Computed values

Formula	Space group	System	Theory	Remark	Result	experimental value
monoclinic CuGaI₄	P2/m, no. 10	at 3 GPa	vdW-DF-C09	-	theoretical energy gap 0.00 eV	-
tetragonal N₂TaV	P4/mmm, no. 123	-	r2SCAN meta-GGA	-	DOS near EF (about ±0.2 eV) 0.695 states/eV per atom; mean Fermi speed 4.903 10⁵ m/s	-
tetragonal OZn	P4₂/mnm, no. 136	-	DFT (PBEsol)	-	theoretical minimum direct band gap 0.641 eV	OZn (P63mc): band gap 3.2 eV (bulk)
trigonal Nb₂S₃Se	P3m1, no. 156	-	PBE+D3(BJ)	-	mean atomic volume 18.7 Å^3/atom	-
tetragonal O₄SnW	P4/mmm, no. 123	-1.2% biaxial strain in the (110) plane	DFT (PBE)	-	DOS near EF (about ±0.2 eV) 0.648 states/eV per atom; avg. in-plane stress (+ = tension) -6.552 GPa	-
orthorhombic Ca₂Co₂O₅	Pbam, no. 55	-	MACE-MPA-0 (machine-learned potential)	doubtful: it relaxed to a cell whose proportions differ from the given one's by over 8%	mean atomic volume 11.9 Å^3/atom	Ca2Co2O5 (Pbcm): volume 12.01 Å³/atom (300 K, diffraction)
orthorhombic HfSe₄V	Cmmm, no. 65	-	DFT (PBEsol)	-	maximum first-shell bond length around hafnium 2.679 Å	-
LiAgCl2	P4/mmm	-	PET-OMat-S (machine-learned potential)	-	frequency of the lowest Γ-point optical mode (negative values denote imaginary frequencies) -81.27 cm⁻¹	-